formula  symmetry  case  experimental value  method  remark  result
Ta2NbN3 (010)  #46  4.5 Å thick film  -  LDA  -  surface energy 3.79 J/m^2
ceria (CeO2)  #225  (111) facet, 6.2 Å thick film  CeO2 (Fm-3m): electron affinity 4 eV (from conduction band minimum versus vacuum)  PBE+D3  -  electron affinity (EA) 4.30 eV
calcite-type SrCO3  #167  point defect Cd_{Sr}, site fraction 1/8  -  PBEsol  -  substitution energy E_sub 4.78 eV
HfTiS2Se2  #6  two-dimensional (2D) nanosheet, 1-layer-thick film  -  PBE+D3(BJ)  -  work function Φ 5.45 eV
ordered W0.5Mo0.5  #65  point defect Nb_{Mo}, 25% Nb doping  -  PBEsol  -  lattice constant a 3.154 Å; length of lattice vector b 4.459 Å; c lattice constant 4.468 Å; average bond length at the dopant site (8 nearest neighbors) 2.733 Å; ΔV_atom/V_atom 1.397 %
Rb3CsCl3I  #221  point defect Te_{I}, site fraction 1/4  -  PBE  -  lattice constant a 7.045 Å; average bond length at the dopant site (6 nearest neighbors) 3.539 Å; ΔV_atom/V_atom 0.188 %
CoNiCu2Al6  #156  point defect V_{Al}^{×} (next to 3 Cu and 3 Ni), 30-atom supercell, referenced to the pure elements  -  PBEsol  -  formation energy 2.35 eV
Sb2SSeI2  #31  -  -  PBE+D3(BJ)  -  lattice constant a 4.082 Å; length of lattice vector b 8.547 Å; c lattice constant 10.25 Å
Ga3Te4  #141  -  -  r2SCAN  -  DOS within ~0.4 eV of EF 0.273 states/eV per atom
SnSe2  -  neutral Se-on-Sn antisite in a sheet, 36-atom cell  -  PBE+D3(BJ)  -  ionization energy 6.15 eV
TiRu2IrO8  #35  -  -  LDA  -  DOS within ~0.4 eV of EF 0.546 states/eV per atom
2H-Si0.5Ge0.5  -  point defect Bi_{Ge}, site fraction 1/18  -  LDA  doubtful: it includes the strain energy of another functional's geometry  substitution energy E_sub 1.63 eV
CdCl2-type CoCl2  -  -  -  LDA (VWN)  -  magnetization M 1.00 μ_B/atom
AuAl  -  (100) film, about 13 Å thick, with Pb for the outermost Al  -  r2SCAN  -  work function Φ 4.07 eV
VNbC2  #123  -  -  PBE  -  DOS within ~0.2 eV of EF 0.529 states/eV per atom; Fermi velocity averaged over the Fermi surface 4.983 10⁵ m/s
ZnTe  -  (10-10) film, about 7 Å thick  -  PBE  -  electron affinity (EA) 3.24 eV
ordered CdS0.6Se0.4  #8  point defect P_{Se} (site 1 of 2), site fraction 1/6  -  r2SCAN  doubtful: the moment doesn't fit the electron count, so bands are partly filled on this k-mesh  net spin magnetisation per cell 0.556 Bohr magnetons; highest spin moment of any atom 0.116 Bohr magnetons
AgPAsI (110)  #25  11.0 Å thick film  -  PBE+D3(BJ)  doubtful: the cells may differ in a second way, such as a distortion that only some of them made, so their differences needn't come from the stated change  DOS within ~0.2 eV of EF 0.185 states/eV per atom
Au2InGa2 (0001)  #194  12.8 Å thick film  -  r2SCAN  -  surface energy 0.79 J/m^2
Ti2MnB6  R-3m  -  -  MACE-MPA-0 (machine-learned potential)  -  mean atomic volume 8.2 Å³/atom
Ti2HfCN2  I4/mmm  -  -  PW91  -  DOS within ~0.2 eV of EF 0.372 states/eV per atom
ordered In0.75Ga0.25N (010)  #8  3.5 Å thick film  -  PBEsol+D3(BJ)  doubtful: it includes the strain energy of another functional's geometry  surface energy 1.44 J/m^2
WMoGe2Si2  #38  -  -  PBE  -  mean atomic volume 14.5 Å³/atom
Ba2HfZrO6  #123  point defect V_{O}^{×} (next to 2 Zr), calculated in a cell of 30 atoms  -  PBEsol  -  theoretical largest energy gap near the Fermi level 2.715 eV; theoretical HOMO-LUMO gap 0.197 eV
TaMoGe2Si2  C2/m  (100) surface, 16.3 Å film  -  PBEsol  -  work function Φ 4.24 eV
BiSbI6  -  two-dimensional (2D) nanosheet  -  r2SCAN  -  theoretical band-gap energy 2.57 eV
W2MoTaN4 (11-20)  #156  4.3 Å thick film  -  PBEsol  doubtful: it includes the strain energy of another functional's geometry  surface energy 2.99 J/m^2
Na3HF2 (100)  #12  5.0 Å thick film  -  HSE06@PBE  -  ionization energy 5.07 eV
LiGaS2  Pna21  (010) surface, 11.8 Å film  bulk LiGaS2 (orthorhombic Pna21): band gap 4.15 eV (single crystal, optical absorption)  optB88-vdW  -  theoretical band-gap energy 2.83 eV
RuIrNiSi6 (100)  #44  7.8 Å thick film  -  MACE-MPA-0 (machine-learned potential)  -  surface energy 1.32 J/m^2
HfO2  P42/nmc  (100) surface, 5.3 Å film  bulk HfO2 (monoclinic, P21/c): smallest direct gap 5.61 eV (powder, 300 K, diffuse reflectance)  LAK  -  theoretical minimum direct band gap 2.946 eV
SnPt2SSe5  Cm  -  -  PBE+D3(BJ)  doubtful  DOS within ~0.2 eV of EF 0.081 states/eV per atom